[MACE-MPA-0 (machine-learned potential)] Ta₅Au₇ (C2/m, #12) (remark: without LO-TO splitting): ω_max(Γ) = 133 cm-1
[SevenNet-l3i5 (machine-learned potential)] Zr₆NiGe₂ (P-62m, #189) (remark: without LO-TO splitting): ω_max(Γ) = 220 cm-1
[HSE06+D3(BJ)] C₁₀H₄Br₂N₄S₄ (P2₁/c, #14), at 2 GPa (remark: without LO-TO splitting): ω_max(Γ) = 3275 cm-1
[PET-OMat-S (machine-learned potential)] Ca₂PtNiO₆ (R-3, #148) (remark: without LO-TO splitting): ω_max(Γ) = 636 cm-1
[PET-OMat-S (machine-learned potential)] V₄NO (I4₁md, #109) (remark: without LO-TO splitting): ω_max(Γ) = 612 cm-1
[DFT-LDA] Ca8Rh (Fm-3m) (remark: without LO-TO splitting): ω_max(Γ) = 235 cm-1
[SevenNet-0 (machine-learned potential)] Mo₁₀CuAgAl₄ (I-42m, #121) (remark: without LO-TO splitting): ω_max(Γ) = 309 cm-1
[PET-OMat-S (machine-learned potential)] IrAg (Pm-3m, #221) (remark: without LO-TO splitting): ω_max(Γ) = 187 cm-1
[PET-OMat-S (machine-learned potential)] Ni2CuAl (P4/mmm) (remark: without LO-TO splitting): ω_max(Γ) = 320 cm-1
[DFT-LDA] cubic SnP (remark: without LO-TO splitting): ω_max(Γ) = 139 cm-1
[PET-OMat-S (machine-learned potential)] CaFePdSi2 (I-4m2) (remark: without LO-TO splitting): ω_max(Γ) = 373 cm-1
[MACE-MPA-0 (machine-learned potential)] PbMg₂Cl₆ (P-31m, #162) (remark: without LO-TO splitting): ω_max(Γ) = 253 cm-1
[HSE06+D3(BJ)] C₃H₉In (P4₂/n, #86), at 3 GPa (remark: without LO-TO splitting): ω_max(Γ) = 3233 cm-1
[MACE-MPA-0 (machine-learned potential)] La₃ScAl₅Ga₆ (F222, #22) (remark: without LO-TO splitting): ω_max(Γ) = 270 cm-1
[GGA-PBEsol] CaHgZnSi₂ (I-4m2, #119) (remark: without LO-TO splitting): ω_max(Γ) = 464 cm-1
[CHGNet 0.3.0 (machine-learned potential)] ZrB₁₂ (Fm-3m, #225), -1.2% biaxial strain in the (111) plane (remark: without LO-TO splitting): ω_max(Γ) = 983 cm-1 [measured: unstrained ZrB12 (Fm-3m): highest zone-centre phonon = 1090 cm⁻¹ (single crystal, polarised Raman scattering)]
[MACE-MPA-0 (machine-learned potential)] Ga₂AlPTe₃ (Cm, #8) (remark: without LO-TO splitting): ω_max(Γ) = 350 cm-1
[MEAM (force field)] Mn2Fe4CoNi5 (Pmm2) (remark: without LO-TO splitting): ω_max(Γ) = 277 cm-1
[EAM (force field)] TiTaNiAl5 (P2) (remark: doubtful: it relaxed to a cell whose proportions differ from the given one's by over 8%; without LO-TO splitting): ω_max(Γ) = 330 cm-1
[SevenNet-l3i5 (machine-learned potential)] Sc₄AlSeS₂ (P2/m, #10) (remark: without LO-TO splitting): ω_max(Γ) = 324 cm-1
[MACE-MPA-0 (machine-learned potential)] Hf₂CoN₂ (I4/mmm, #139) (remark: without LO-TO splitting): ω_max(Γ) = 458 cm-1
[GGA-PBEsol] Cd₄SSe₂Te (P4/mmm, #123) (remark: without LO-TO splitting): ω_max(Γ) = 255 cm-1
[PET-OMat-S (machine-learned potential)] Sn7Si4C3 (R3m) (remark: without LO-TO splitting): ω_max(Γ) = 752 cm-1
[r²SCAN] Ba2UZnO6 (Fm-3m) (remark: without LO-TO splitting): ω_max(Γ) = 743 cm-1 [measured: highest zone-centre phonon = 762 cm⁻¹ (powder, Raman)]